{"compound": "cubic calcium indium oxide (CaIn₂O₄)", "space_group": "Fd3̄m", "system": "(100) face, top layer a half-occupied layer of Ca, then 2 O, from the bulk band edges", "method": "r²SCAN", "ionization potential (IP) [eV]": 5.90}
{"compound": "(010) monoclinic Ag₃In₂(PO₄)₃ surface", "space_group": "C2/c", "system": "top layer a half-occupied layer of Ag₄O₄, then 2 O, from the bulk band edges", "method": "r²SCAN", "ionization potential (IP) [eV]": 6.59}
{"compound": "tetragonal silver copper indium telluride (Ag₃CuIn₄Te₈)", "space_group": "P4̄", "system": "(001) face, top layer a half-occupied layer of AgIn, then 2 Te, AgIn, 2 Te and CuIn, from the bulk band edges", "method": "r2SCAN+rVV10", "ionization potential (IP) [eV]": 4.91}
{"compound": "hexagonal barium strontium yttrium oxide (BaSr₂Y₆O₁₂)", "space_group": "P6̄", "system": "(101̄0) face, top layer 2 O, then BaY₂, from the bulk band edges", "method": "HSE", "ionization potential (IP) [eV]": 6.93}
{"compound": "orthorhombic potassium sodium indium antimonide (K₂NaInSb₂)", "space_group": "Cmce", "system": "(010) face, top layer K, then Sb, from the bulk band edges", "method": "HSE", "ionization potential (IP) [eV]": 2.67}
{"compound": "(101̄0) hexagonal Zr₂N₂Se surface", "space_group": "P6₃/mmc", "system": "top layer a half-occupied layer of Se, then ZrN, from the bulk band edges", "method": "HSE", "ionization potential (IP) [eV]": 5.58}
{"compound": "(001) tetragonal Zn₂TeSe surface", "space_group": "P4̄m2", "system": "top layer a half-occupied layer of Zn, then Se, from the bulk band edges", "method": "HSE", "ionization potential (IP) [eV]": 5.65}
{"compound": "Bi4O7", "space_group": "P-1", "system": "(110) surface, ending in Bi over O, from the bulk band edges", "method": "HSE", "ionization potential (IP) [eV]": 5.35}
{"compound": "spinel Sn3N4", "space_group": "Fd-3m", "system": "(111) surface, ending in half a plane of Sn over Sn and 3 N, from the bulk band edges", "method": "r²SCAN", "ionization potential (IP) [eV]": 5.65, "experimental value": "Sn3N4 (Fd-3m): ionisation energy = 5.9 eV (film)"}
{"compound": "(001) monoclinic CaAlSiN₃ surface", "space_group": "P2₁", "system": "top layer 2 N, then AlSi, from the bulk band edges", "method": "r²SCAN", "ionization potential (IP) [eV]": 7.11}
{"compound": "monoclinic gold fluoride (Au₃F₈)", "space_group": "P2₁/c", "system": "(010) face, top layer F, then Au, from the bulk band edges", "method": "HSE", "ionization potential (IP) [eV]": 9.48}
{"compound": "monoclinic strontium yttrium aluminum oxide (Sr₆Y₂Al₄O₁₅)", "space_group": "C2", "system": "(100) face, top layer O, then O and SrYO, from the bulk band edges", "method": "r²SCAN", "ionization potential (IP) [eV]": 6.12}
{"compound": "EuCuTeF", "space_group": "P4/nmm", "system": "(100) surface, ending in EuCuTeF over EuCuTeF, from the bulk band edges", "method": "r²SCAN", "ionization potential (IP) [eV]": 2.78}
{"compound": "(110) monoclinic Be₂Ge₂As₃P surface", "space_group": "C2", "system": "top layer a half-occupied layer of As, then Be, As and Ge, from the bulk band edges", "method": "HSE", "ionization potential (IP) [eV]": 4.79}
{"compound": "(100) triclinic C₂₈H₂₈CdCl₂N₈ surface", "space_group": "P1̄", "system": "top layer a half-occupied layer of H, then CH, CH (out of C₂H₃Cl), C (out of 3 C), H, C, CH, 2 C (out of 3 C), CH₂Cl (out of C₂H₃Cl), H, H, H, C₂N₂, a half-occupied layer of H and H, from the bulk band edges", "method": "r2SCAN+rVV10", "ionization potential (IP) [eV]": 5.52}
{"compound": "(110) tetragonal Zn₂SnSiAs₄ surface", "space_group": "I4̄", "system": "top layer As, then ZnSi, from the bulk band edges", "method": "r²SCAN", "ionization potential (IP) [eV]": 5.28}